Simulation summary

vdW-DF-C09 run on monoclinic AuCa2N (space group P21/m, no. 11), neutral O at an interstitial site, vs. pure elements, 32 atoms/cell (remark: doubtful: it includes the strain energy of another functional's geometry) finished: defect formation energy = -3.39 eV
revPBE run on (11-20) trigonal SnRbCsF6 surface (space group P3m1, no. 156), 6.2 Å thick film (remark: doubtful: it includes the strain energy of another functional's geometry) finished: surface energy = 0.34 J/m2
optB88-vdW run on monoclinic BiSbSe3 (space group Cm, no. 8), atomically thin sheet, 1-layer (remark: doubtful) finished: ionization energy = 6.06 eV
PBE+D3(BJ) run on monoclinic SnVS4 (space group P2/m, no. 10) finished: energy of formation = -0.66 eV/atom
DFT-LDA run on wurtzite AlP, neutral Al on the P site, in the phosphorus-rich limit, using a cell of 36 atoms (remark: doubtful) finished: defect formation energy = 5.56 eV
DFT-LDA run on MgAl2O4 spinel (space group Fd-3m, no. 227) finished: volume = 9.2 Å³/atom; vs experiment: volume = 9.45 Å³/atom (diffraction)
WC run on Nb3Sn (space group Pm-3m) (remark: doubtful: the k-mesh, or the interpolation on it, may be too coarse) finished: density of states within about 0.2 eV of the Fermi level = 0.994 states/eV per atom
DFT (r2SCAN) run on tetragonal WO3 (space group P4/nmm, no. 129), neutral O vacancy (next to 2 W), 32-site supercell finished: calculated widest gap near the Fermi level = 1.206 eV, calculated gap between filled and empty levels = 0.000 eV; vs experiment: WO3 (P21/c): band gap = 2.7 eV (n-type)
PBE+D3(BJ) run on rhombohedral AlGa7P2As6 (space group R3, no. 146), neutral As vacancy (next to 1 Al and 3 Ga), vs. pure elements, 32 atoms/cell (remark: doubtful: it includes the strain energy of another functional's geometry) finished: defect formation energy = 2.24 eV
RPBE run on Si2CGe (space group Pmn21) (remark: doubtful: it includes the strain energy of another functional's geometry) finished: energy of formation = 0.19 eV/atom
DFT (PBEsol) run on tetragonal GeHf2SnO8 (space group P-4m2, no. 115) finished: mean electron mass = 1.13 m_e
hybrid DFT (HSE06) run on LiCu2F5 (space group Cmcm), (001) surface, 14.6 Å film finished: net moment = 0.25 μB/atom
DFT-LDA run on tetragonal IrBa2O4 (space group I4/mmm, no. 139), P replacing O (next to 1 Ir), 1/20 substitution finished: lattice constant a = 3.963 Å, lattice constant c = 13.35 Å, mean distance from the doped site to its nearest neighbour = 2.214 Å, change in volume per atom = 3.154 %
DFT (PBE) run on ZnO (space group F-43m) finished: bulk modulus = 131 GPa; vs experiment: ZnO (wurtzite, P63mc): bulk modulus = 142.6 GPa
rev-vdW-DF2 run on SnGeSe2 (space group Pmc21), sheet, 3 layers finished: mean distance to the nearest neighbour = 2.640 Å, height between the outermost atoms = 14.10 Å, mean spacing of the layers = 5.626 Å
DFT (PBEsol) run on orthorhombic Sc2S3 (space group Fddd, no. 70), Pb replacing Sc (site 2 of 2), 1/16 substitution (remark: doubtful) finished: net spin moment of the cell = 0.251 μB, largest spin moment on one atom = 0.037 μB
DFT (r2SCAN) run on orthorhombic MoW (space group Cmme, no. 67) finished: density of states within about 0.2 eV of the Fermi level = 0.488 states/eV per atom, mean Fermi velocity = 7.902 10⁵ m/s
DFT (PBE) run on trigonal MoTaCN (space group P3m1, no. 156) finished: density of states within about 0.4 eV of the Fermi level = 0.344 states/eV per atom
DFT (r2SCAN) run on In3GaAs2Sb2 (space group Pm) finished: energy of formation = -0.01 eV/atom
DFT-LDA run on BiSbSeTe2, neutral Sb vacancy (next to 1 Se and 5 Te) in a sheet, vs. pure elements, 20 atoms/cell (remark: doubtful: it includes the strain energy of another functional's geometry) finished: defect formation energy = 1.88 eV
DFT (PBE) run on trigonal Mo3WSe2Te6 (space group P3m1, no. 156), Bi replacing Mo (site 1 of 3), 1/9 substitution (remark: doubtful) finished: net spin moment of the cell = 0.000 μB, largest spin moment on one atom = 0.000 μB
DFT (PBEsol) run on AlGa3N4 (space group P-43m) finished: volume = 11.1 Å³/atom
DFT (PBE) run on TaW2N3 (space group P31c), neutral W vacancy (site 1 of 2), 36-atom cell finished: mean outward shift of the defect site's first shell of neighbours = 0.085 Å, largest shift of a host atom = 0.116 Å
DFT (PBEsol) run on VTiS2, slab model of the (010) surface, ca. 12 Å thick, in the ordered crystal's own setting finished: work function = 2.99 eV